First-principles data

Formula; Symmetry; Case; observed; Method; Result
YSc2In2N5; No. 71; +1% isotropic strain within the (100) plane; -; PBEsol; "longest N bond length in the first coordination shell 2.361 Å; strain along the (100) plane normal -0.513 %"
SrCd2As2; P-3m1; -; -; LDA; enthalpy of formation -0.66 eV atom⁻¹
MgCo6Ge6; No. 191; uniaxial strain ∥ [11-20]: +1.2%; unstrained MgCo6Ge6 (P6/mmm): volume = 13.27 Å³/atom (diffraction); r2SCAN; V/N 12.9 Å³/atom
Ga3PAs2; No. 8; uniaxially strained by +2.4% along [001], zero transverse strain; -; PBE+D3(BJ); "hole effective mass (harmonic mean over directions) 0.110 mₑ; strain-induced change in total energy 4.847 meV/atom; uniaxial normal stress (compression negative) 2.906 GPa"